First-principles data

COSe (R3m, No. 160) by r2SCAN+D4 -> computed bandgap energy 4.25 eV
C6H6O7 (P212121, No. 19), under 1 GPa by HSE06+D3(BJ) -> computed bandgap energy 6.23 eV
CsPbIBr2 (Cmc21, No. 36) by HSE -> computed bandgap energy 3.59 eV
NaBaCoH6 (F-43m), +2.25% shear strain between [110] and [001] by HSE -> computed bandgap energy 4.41 eV
Ag2I4BrCl (Pm) by HSE -> computed bandgap energy 2.36 eV
Nb7Cr (I4/mmm, No. 139) by HSE -> computed bandgap energy 0.00 eV
Ti4CoHg (P4/mmm, No. 123) by DFT-LDA -> computed bandgap energy 0.00 eV
Zr4Ir2Co (R-3m, No. 166), under 16 GPa by PBEsol+DMFT -> computed bandgap energy 0.00 eV
Zr4Te5S (C2/m) by r²SCAN -> computed bandgap energy 0.00 eV
Mg3Y2CuAu (Amm2, No. 38) by HSE12s -> computed bandgap energy 0.00 eV
Ag8Zr (I4/mmm, No. 139) by PBEsol+SOC -> computed bandgap energy 0.00 eV
CdHfN2 (P3m1, No. 156) by B3PW91 -> computed bandgap energy 2.56 eV
TaWCo4 (P-3m1, No. 164) by DFT-LDA -> computed bandgap energy 0.00 eV
Mg3CdSn2O6 (P4mm, No. 99) by r2SCAN+rVV10 (remark: doubtful: the gap is so narrow that the bands may be crossed or inverted) -> computed bandgap energy 0.14 eV
LiLa2AgO2Se2 (P-4m2, No. 115) by DSH -> computed bandgap energy 3.44 eV
ReRu2Sb (Fm-3m), on the lattice of MnRu2Sb by HSE -> computed bandgap energy 0.00 eV
YPb2 (Cmcm, No. 63) by BEEF-vdW -> computed bandgap energy 0.00 eV
Se (R-3m, No. 166), under 8 GPa by BLYP+D3(BJ) -> computed bandgap energy 0.00 eV; vs lab value: Se (hexagonal selenium, P3121) at ambient pressure: band gap 1.8 eV (quoted experimental value)
SrSiVBiO8 (P3, No. 143) by LC-ωPBE -> computed bandgap energy 8.13 eV
MgZn2SeTe2 (P3m1, No. 156) by PBEsol+D3(BJ) -> computed bandgap energy 0.53 eV
GeI3F (Pnma, No. 62), under 4.5 GPa by B3PW91 -> computed bandgap energy 3.06 eV
Fe3CoNi8 (Cmmm, No. 65), +1% biaxial strain parallel to (001) by HSE -> computed bandgap energy 0.00 eV
Ge2SSe3, atomically thin sheet by r²SCAN -> computed bandgap energy 0.23 eV
Mn3GeTe4 (I-42m, No. 121), with the lattice vectors of Cu3GeTe4 by GGA-PBEsol -> computed bandgap energy 0.00 eV